Computed values

According to PBEsol, the (11-20) surface of LuCuZnAs2 (P3m1) (6.0 Å film) has a computed band gap of 0.20 eV.
At the SevenNet-l3i5+D3(BJ) (machine-learned potential) level, a Si atom occupying a P lattice site (Si_P) (site 3 of 4) in InAl6P4As3 (R3m, rhombohedral) (1 of 12 replaced) shows a substitution energy of 1.76 eV.
At the TPSS level, YAl3N4 (Pm-3m, cubic) (remark: doubtful: it includes the strain energy of another functional's geometry) shows an energy of mixing from YN and AlN in the Fm-3m structure of 456.7 meV/atom.
According to PBEsol, the neutral Cl vacancy (V_Cl) in TmBi2O4Cl (P4/mmm, tetragonal) (supercell size: 32 atoms) has a mean outward shift of the defect site's first shell of neighbours of 0.001 Å and a largest shift of a host atom of 0.032 Å.
At the LAK level, a (110)-oriented surface of Li2CaI4 (C2/m, monoclinic) (film 4.3 angstroms in thickness) shows an electron affinity of 2.63 eV.
According to PBEsol, NaBTiO4 (I-4, tetragonal) has a formation energy of -2.64 eV/atom.
At the r2SCAN level, the (001) surface of beta-OsP4 (P-1) (4.7 Å film) (remark: doubtful) shows a work function of 5.02 eV.
According to HSE06, a (100)-oriented surface of In4SbSe3 (I4/mmm, tetragonal) (film 5.9 angstroms in thickness) has a density of states within about 0.2 eV of the Fermi level of 0.226 states/eV per atom.
At the HSE06 level, a (10-10)-oriented surface of CoAuCuSn3 (P-3m1, trigonal) (film 3.5 angstroms in thickness) shows a computed band gap of 0.00 eV.
Measurements on NaO3Cl (P213) find a volume of 14.05 Å³/atom (diffraction). At the PBEsol level, NaO3Cl (P213, cubic) shows a volume of 14.2 Å³/atom.
According to LDA, a (110)-oriented surface of Sr2AgZn (P4/mmm, tetragonal) (film 5.4 angstroms in thickness) has a work function of 1.76 eV.
At the PET-OMat-S+D3(BJ) (machine-learned potential) level, a (10-10)-oriented surface of potassium bismuth sulfide (KBiS2) (P-3m1, trigonal) (film 10.5 angstroms in thickness) shows a surface energy of 0.50 J/m2.